Calculated properties

Formula; Space group; Case; Theory; Volume [Å³/atom]; experiment
hcp Al; #194; at 4.5 GPa; SevenNet-l3i5 (machine-learned potential); 15.6; Al (Fm-3m) at ambient pressure: volume 16.41 Å³/atom (diffraction)
WC; #186; -; optB88-vdW; 12.9; WC (P-6m2): volume 10.32 Å³/atom (diffraction)